KSnAsS5 (Pbam): theory against experiment

Band gap: measured: 2.11 eV (powder, diffuse reflectance) | calculated: HSE06 2.61 eV; r2SCAN+rVV10 2.04 eV
Volume: measured: 26.03 Å³/atom (293 K, diffraction) | calculated: r2SCAN+rVV10 26.06 Å³/atom